Calculated properties

We ran r²SCAN, of the electrons alone on orthorhombic sodium borofluoride and found that its birefringence Δn is 0.007 and its optical index n is 1.331. In experiments on it, the refractive index is 1.301 (at 589 nm, least principal value, optical mineralogy).
When PdBeS2 [#131] (temperature: 300) is calculated with r²SCAN, the highest principal lattice thermal conductivity (LTC) at room temperature from an r2SCAN phonon BTE calculation is 66.32 W/(m K), the smallest principal value of the lattice thermal conductivity tensor at room temperature from the Boltzmann transport equation with r²SCAN is 27.09 W/(m K), the max-to-min anisotropy ratio of the phonon thermal conductivity at room temperature from r²SCAN BTE calculations is 2.45, the Tr(κ_L)/3 of the isotopically pure material at room temperature (BTE, r2SCAN functional) is 59.70 W/(m K), the average relative linewidth ⟨Γ/ω⟩ at room temperature from the r2SCAN phonon Boltzmann equation is 0.3 % and the proportion of κ_L due to wave-like phonon tunnelling at room temperature (Boltzmann equation, r2SCAN) is 0.0 %.
We ran r²SCAN+rVV10 on KSnC3Sb [P-3m1] and found that its D_calc is 4.25 g/cm3, its E_hull (compound itself excluded from the hull) is 47 meV/atom, its cohesion energy is 5.22 eV/atom and its DOS(E_F) is 0.21 per eV per atom.
We ran derived from perturbation theory for the dielectric response (r²SCAN) on TlMgAs [#216] and found that its greatest of the three principal refractive indices is 6.67 and its average Born effective charge of Tl is 3.75 e.
We ran r²SCAN on KSc2F7 [Cmmm] and found that its electronic part of the relative permittivity (ε_el) is 2.29, its frequency of the lowest-lying optical mode is 84 cm-1, its highest Γ-point phonon frequency including LO–TO splitting is 651 cm-1, its greatest of the three principal refractive indices is 1.53 and its max. principal BEC of Sc is 3.89 e.
We ran HSE on Ag3SeO4Cl [#215] and found that its calculated bandgap energy is 2.25 eV.
We ran r²SCAN+rVV10 on BaBi3 [Pm-3m] and found that its width of the hyperbolic energy window is 0.00 eV, its CIE 1976 a,b chroma is 5, its lightness L* is 88, its a* is 1, its CIELAB b* is 5 and its lowest plasma energy ħω_p over all polarisations is 6.28 eV.
We ran GGA-PBEsol on Al2CoLi [#225] and found that its heat of formation is -0.38 eV/atom.
When trirutile lithium hexafluorotitanate is calculated with r²SCAN (remark: without LO-TO splitting), the maximum zone-center phonon frequency (no LO-TO splitting) is 710 cm-1.
We ran r²SCAN on Ga8Ca3 [#71] and found that its volume per atom is 21.3 A^3/atom.
We ran r²SCAN+rVV10 on antiperovskite SnLa3C and found that its heat of formation is -0.63 eV/atom.
We ran r²SCAN+rVV10 on CdCsSb [#187] and found that its D_calc is 5.12 g/cm3 and its cohesion energy is 2.15 eV/atom.
We ran r²SCAN on K2GeCl4F2 [#12] and found that its ion-clamped dielectric constant (r²SCAN) is 2.47.
We ran r²SCAN on Th2Y2TlO6 [#139] and found that its heat of formation is -3.50 eV/atom.
When RbCs2Cl2 [#166] is calculated with rev-vdW-DF2, the D_calc is 2.79 g/cm3, the E_hull (compound itself excluded from the hull) is 58 meV/atom and the DOS(E_F) is 0.27 per eV per atom.
When K2Sn2Ge2O7 [P-3m1] is calculated with r²SCAN with independent particles and HSE06's gap, at 589 nm, the Δn at 589 nm (for hν < direct E_g) is 0.144 and the index of refraction at λ = 589 nm (if hν is below the direct bandgap) is 1.97.
We ran r²SCAN+rVV10 on Mo2RbSbO8 [#9] and found that its volume per atom is 14.1 A^3/atom.
We ran r²SCAN+rVV10 on NaSb5S8 [#2] and found that its volume per atom is 25.5 A^3/atom.
When ScNbO4 (scandium orthoniobate) [#30] is calculated with r²SCAN, the total magnetic moment per atom is 0.00 μB/atom.
We ran r²SCAN+rVV10 on Ba2ScVO6 [Fm-3m] and found that its D_calc is 6.00 g/cm3 and its cohesion energy is 6.37 eV/atom.
We ran PBEsol, of the electrons alone on LaBaTlF6 [#107] and found that its optical index n is 1.652 and its birefringence Δn is 0.022.
When Ca8Si19O40F12 [P1] is calculated with r²SCAN, the static dielectric constant is 5.1.
We ran HSE on GaAlSb2 [I-42d] and found that its calculated minimum direct band gap is 1.50 eV, its D_calc is 4.85 g/cm3 and its E_hull (compound itself excluded from the hull) is 4 meV/atom.
We ran r²SCAN on IrPtBa2N2 [#47] and found that its total magnetic moment per atom is 0.00 μB/atom.
When Ta2Be2Si [Cmcm] is calculated with r²SCAN+rVV10, for the best-conducting or the mean polarisation, the lowest plasmon energy ħω_p (highest-conductivity or averaged polarization) is 21.15 eV.
We ran r²SCAN on Pd2LiAs [#225] and found that its total magnetic moment per atom is 0.00 μB/atom.
We ran r²SCAN on TcZrSi [#189] and found that its D_calc is 7.51 g/cm3, its E_hull (compound itself excluded from the hull) is -223 meV/atom, its cohesion energy is 6.49 eV/atom and its DOS(E_F) is 0.30 per eV per atom.
We ran r²SCAN+rVV10 on PdTeSe [#9] and found that its heat of formation is -0.34 eV/atom.
We ran r²SCAN+rVV10 on Cu2SrO2 [#141] and found that its electron band mass is 0.35 m0.
When Cu3Ac3Sb4 [#220] is calculated with r²SCAN, the volume per atom is 26.2 A^3/atom.
When InZnPS [#31] is calculated with HSE, the calculated bandgap energy is 1.56 eV.
When YOBr (yttrium oxide bromide) [#129] is calculated with r²SCAN+rVV10, the D_calc is 5.08 g/cm3, the E_hull (compound itself excluded from the hull) is -109 meV/atom and the cohesion energy is 6.16 eV/atom.